| Formula | Space group | System | Method | Remark | Result | lab value |
|---|---|---|---|---|---|---|
| Si₇C₄Ge₃ | R3, no. 146 | - | DFT (PBEsol) | - | G_VRH 101.6 GPa; modulus of elasticity (Hill average) 243.7 GPa; elastic tensor component C11 282.9 GPa; elastic tensor component C12 65.18 GPa | - |
| cinnabar mercuric telluride | - | aluminum on the mercury site (Al_Hg), 1 of 12 replaced | WC | doubtful: it includes the strain energy of another functional's geometry | energy of substitution -0.22 eV | - |
| Sc4SbS2 | Cmcm | - | rev-vdW-DF2 | - | DOS near EF (about ±0.4 eV) 0.618 states/eV per atom | - |
| beta-tellurium(VI) oxide | - | - | DFT (PBEsol) | doubtful: two programs disagree under PBEsol | calculated band gap 1.31 eV | band gap = 3.25 eV (VF3-type rhombohedral (phase I, beta-TeO3), powder) |
| HfCoSi | Pnma, no. 62 | niobium on the hafnium site (Nb_Hf), 1 of 8 replaced | r2SCAN meta-GGA | - | unit cell dimension a 6.335 Å; unit-cell parameter b 3.786 Å; unit-cell parameter c 7.042 Å; ⟨d⟩ from the doped site to its 16 NNs 2.936 Å; atomic volume change ΔΩ/Ω0 -0.982 % | - |
| CaMgLa2 | P4mm | (110) surface, 7.8 Å film | BEEF-vdW | - | work function 3.04 eV | - |
| Ti₂Sn₃SSe₉ | P1, no. 1 | bismuth on the selenium site (Bi_Se) (site 6 of 9), 1 of 18 replaced | N12 | - | DOS near EF (about ±0.4 eV) 0.306 states/eV per atom | - |
| full-Heusler FeCo₂Ga | - | silicon on the cobalt site (Si_Co), 1 of 16 replaced | r2SCAN meta-GGA | - | energy of substitution 0.97 eV | - |
| KNa2ScBr6 | R3 | - | vdW-DF-C09 | - | calculated largest spacing between adjacent energy levels near the Fermi level 3.329 eV; calculated occupied-unoccupied gap 3.329 eV | - |
| K₂LaO₆I | Fm-3m, no. 225 | neutral vacancy on the oxygen sublattice (V_O), 40-site supercell, all Δμ = 0 relative to the elemental phases | N12 | - | defect formation enthalpy ΔHf 2.23 eV | - |
| Ti₃GaC | Pm-3m, no. 221 | neutral gallium self-interstitial (Gaᵢ), 40-site supercell, all Δμ = 0 relative to the elemental phases | r²SCAN+SOC | - | defect formation enthalpy ΔHf 4.01 eV | - |
| NbVSb4 | Cm | (010) surface, 5.4 Å film | HISS | - | work function 4.47 eV | - |